Formula; Symmetry; Functional; Volume [Å³ per atom]; experiment
ZrSn4O10; P-1; r2SCAN meta-GGA; 12; -
WC-type vanadium(III) nitride; -; r2SCAN meta-GGA; 8; VN (Fm-3m): volume = 8.77 Å³/atom (diffraction)
NpRh3Zn2; P-3m1; r2SCAN meta-GGA; 15; -
triclinic Hg1 Mn8 O48 Te8 Y7; P1; r²SCAN+U; 12; -
triclinic Bi28 Mo2 O47; P1; r²SCAN+U; 17; -
tetragonal Ba2 Ge1 In7; P-4m2; r2SCAN meta-GGA; 30; -
orthorhombic Cs1 Te3 Y1 Zn1; Cmcm; r2SCAN meta-GGA; 37; volume = 35.46 Å³/atom (153 K, diffraction)
orthorhombic Ag2 Ca2 Zn1; Immm; r2SCAN meta-GGA; 24; -
langasite-type barium niobium gallium silicate; -; r2SCAN meta-GGA; 14; -
orthorhombic Hf1 S4 Sr2; Pbam; r²SCAN+rVV10; 25; -
tetragonal La2 Te4 Y1; I-42d; r²SCAN+rVV10; 31; -
orthorhombic Fe5 Ir3; Cmmm; OFR2; 13; -
trigonal Cu1 In3 Sr2; P3m1; r²SCAN+rVV10; 28; -
Ce3AlN; Pm-3m; DFT (PBEsol); 22; -
cubic Hf1 Ta1 V4; F-43m; r2SCAN meta-GGA; 16; -
Sc4BiS2; Cmcm; r²SCAN+rVV10; 21; -